Formula & Symmetry & System & Functional & Remark & Formation energy from the elements [eV per atom] & measured \\
\hline
SrHgAsBr & Pmm2, No. 25 & - & PBE & - & -0.91 & - \\
SrPd2Ge2 & I4/mmm & - & SevenNet-0 (machine-learned potential) & - & -0.73 & - \\
magnesium cadmium zinc telluride (MgCd$_2$Zn$_5$Te$_8$) & P3m1, No. 156 & - & PBEsol & doubtful: it includes the strain energy of another functional's geometry & -0.42 & - \\
platinum antimonide (PtSb) & P6$_3$/mmc, No. 194 & from an initial WZ structure & LAK & - & -0.32 & - \\
Ge$_3$Si$_3$N$_8$ & P3, No. 143 & - & optB88-vdW & doubtful: it includes the strain energy of another functional's geometry & -0.69 & - \\
Hg$_3$Zn intermetallic & I4/mmm, No. 139 & - & PBE & doubtful: it includes the strain energy of another functional's geometry & 0.15 & - \\
ReSe₈TaW₂ & P-6m2 & - & PBE+D3(BJ) & - & -0.50 & - \\
NbSSe & P-3m1, No. 164 & P-3m1 ordering, 15% unlike pairs & PBE & doubtful: it includes the strain energy of another functional's geometry & -0.97 & - \\
ScNi$_6$C$_2$Te$_2$ & Pm, No. 6 & - & LDA & doubtful: it includes the strain energy of another functional's geometry & -0.01 & - \\
SnSi$_5$C$_6$ & P3m1, No. 156 & - & MACE-MPA-0 (machine-learned potential) & - & -0.03 & - \\
K5NaS3 & P-62m & - & vdW-DF2 & - & -1.27 & - \\
Zr$_4$Sb$_5$P$_3$ & Pm, No. 6 & - & PBE & doubtful: it includes the strain energy of another functional's geometry & -0.58 & - \\
magnesium yttrium niobium oxide (Mg$_4$YNbO$_8$) & I-4, No. 82 & - & LDA & doubtful: it includes the strain energy of another functional's geometry & -2.98 & - \\
PdCo2Si6 & P-3m1 & - & MACE-MPA-0 (machine-learned potential) & - & -0.39 & - \\
indium scandium nitride (InScN$_2$) & P3m1, No. 156 & - & MACE-MPA-0 (machine-learned potential) & - & -0.82 & - \\
InAlBi$_2$ intermetallic & Pmmm, No. 47 & - & revTPSS & doubtful: it includes the strain energy of another functional's geometry & 0.14 & - \\
cobalt silicide (CoSi) & Pnma, No. 62 & - & LDA & - & -0.66 & CoSi (P213): formation enthalpy -95 kJ/mol (give or take 0.021, at 298 K, by Knudsen effusion mass spectrometry) \\
Ca$_4$PSbO & Cmcm, No. 63 & Amm2 ordering, 78% unlike pairs & PBEsol & - & -1.68 & - \\
Be$_3$NBi & Pmmm, No. 47 & - & PBE & - & 0.08 & - \\
magnesium zinc telluride (MgZnTe$_2$) & R3m, No. 160 & - & RPBE & doubtful: it includes the strain energy of another functional's geometry & -0.68 & - \\
copper scandium oxide (CuScO$_2$) & R3m, No. 160 & - & PBE & - & -2.06 & - \\
Ba3RuMnO7 & I4mm & - & PBE+U & - & -2.47 & - \\
B2 CoFe & Pm-3m & - & PBEsol & - & -0.03 & - \\
lead gallium hydride (PbGa$_2$H$_2$) & P-3m1, No. 164 & - & WC & doubtful: it includes the strain energy of another functional's geometry & 0.21 & - \\